Calculated properties

- Y3RhPd2InSn2(110) (space group Amm2), 3.6 Å film: AM05 (remark: doubtful: it includes the strain energy of another functional's geometry) γ_surf 1.37 J m⁻²
- β′-MoO3 (space group P21/c), germanium atom occupying a molybdenum lattice site (site 2 of 2), 1 in 8: r²SCAN lattice parameter along the a axis 7.249 angstrom, length of lattice vector b 7.572 angstrom, c 10.48 angstrom, avg. dopant–NN distance (4 neighbors) 1.857 angstrom, per-atom volume change ΔV/V_0 -1.820 %
- intermetallic Hf2MoPd(110) (space group P4/mmm), 7.0 Å film: r²SCAN+SOC (remark: doubtful: it includes the strain energy of another functional's geometry) γ_surf 2.22 J m⁻²
- palladium germanide (Pd7Ge) (space group Fm-3m), tin atom occupying a germanium lattice site, 1 in 4: SCAN+rVV10 density of states N(E) averaged over approximately E_F ± 0.4 eV 1.095 states/eV per atom
- H4MnO2Cl2 (space group C2/m): LDA (remark: not the ground state) total magnetic moment per atom 0.56 μ_B/atom
- Ti6MoWFe4 (space group I4/mmm): r²SCAN calculated bandgap 0.00 eV
- intermetallic Sc3Cu2Zn (space group P-3m1), neutral zinc on the copper site (site 1 of 3), 36-atom cell, from the pure elements: HSE06 (remark: doubtful: it includes the strain energy of another functional's geometry) ΔE_f -0.15 eV
- Hf3S2Se2Te2 (space group C2): rev-vdW-DF2 volume 26.4 Å^3/atom
- yttrium hafnium phosphide (Y2HfP3) (space group P-3m1): HSE06 density of states N(E) averaged over approximately E_F ± 0.4 eV 0.204 states/eV per atom
- SnSi4 (space group Imma): HSE06 calculated max. energy gap near E_F 0.572 eV, calculated energy separation between the highest filled and lowest empty states 0.572 eV
- Cr3Ge (space group Pm-3n), Ga substituting for Cr, 1 in 24: LDA (remark: doubtful: it includes the strain energy of another functional's geometry) substitutional energy 1.53 eV
- NpSb (space group Fm-3m): HSE06 density of states N(E) averaged over approximately E_F ± 0.4 eV 1.168 states/eV per atom, spin polarization ratio near the Fermi energy 88.55 %, maximum site-projected spin moment 3.640 μB; vs lab value: ordered moment 2.5 μB (polycrystal, for Np)
- intermetallic Zr2Nb3Fe (space group R-3m), scandium atom occupying a niobium lattice site, 16.7% Sc: LDA density of states N(E) averaged over approximately E_F ± 0.4 eV 0.973 states/eV per atom
- Cu2AlTeSe2 (space group Cm), chlorine atom occupying a tellurium lattice site, 1 in 6: HISS density of states N(E) averaged over approximately E_F ± 0.4 eV 0.390 states/eV per atom
- AgNCO (space group P21/m): HSE06+D3(BJ) energy at which optical absorption first reaches 10 per micrometre 4.154 eV, R at 589 nm 12.92 %, RI at 589 nm 2.122, 589 nm extinction coefficient 0.000, RI at 193 nm 1.852, 193 nm extinction coefficient 1.869
- intermetallic HfZr2Rh3 (space group Immm): GGA-PBEsol lowest ω_opt(Γ) (< 0 if imaginary) 96.93 1/cm